tetragonal MgAg2SnS4 (P-42m, no. 111)
functional: r2SCAN+D3(BJ)
remark: doubtful: it includes the strain energy of another functional's geometry
ΔH_f: -0.70 eV/atom

hexagonal CsPbCO3F (P-6m2, no. 187)
functional: SevenNet-l3i5 (machine-learned potential)
ΔH_f: -1.84 eV/atom

hexagonal LaTlSSe (P-6m2, no. 187), constrained to the YTlSSe lattice
functional: DFT-LDA
calculated VBM–CBM gap: 0.97 eV

monoclinic AuCu3O2 (P2, no. 3)
functional: HSE06 hybrid DFT
atomic volume: 14.2 A^3/atom

blue gold (AuIn2)
functional: r2SCAN meta-GGA
atomic volume: 23.7 A^3/atom
experiment: volume = 22.91 Å³/atom (diffraction)

tetragonal Ag2HgSnSe4 (I-42m, no. 121)
functional: SevenNet-l3i5 (machine-learned potential)
bulk elastic modulus: 42 GPa

monoclinic Na2Te5 (C2/m, no. 12)
functional: SevenNet-l3i5 (machine-learned potential)
ΔH_f: -0.42 eV/atom

tetragonal KLiHgSe2 (I-4m2, no. 119)
functional: r2SCAN meta-GGA
atomic volume: 26.0 A^3/atom

triclinic CdAlGaSe3Te (P1, no. 1)
functional: BEEF-vdW
m_h* (harmonic average over directions): 0.381 m_e
mixing energy relative to CdGa2Se3Te and CdAl2Se3Te in the P1 structure: 2.226 meV/atom

Ti2CB (P-3m1)
functional: GGA-PBEsol
ΔH_f: -0.65 eV/atom

orthorhombic YAt3 (Cmcm, no. 63)
functional: HSE06+D3(BJ)
electron effective mass: 0.51 m_e

Pb2NiN2 (Fmmm)
functional: PBEsol+SOC
net magnetization: 0.00 μ_B/atom

rhombohedral RbMgN3O6 (R3, no. 146)
functional: DFT-LDA
calculated E_g (direct): 2.576 eV

Ag2ZnSnS4 (I-4)
functional: GGA-PBEsol
Γ-point frequency of the computational cell's topmost phonon branch: 332.5 cm-1

RhAl6Ge2 (P-62m)
functional: GGA-PBEsol
ΔH_f: -0.29 eV/atom

tetragonal ordered ZrIn0.5Al0.5 (I-4m2, no. 119)
functional: MACE-MPA-0 (machine-learned potential)
ΔH_f: -0.33 eV/atom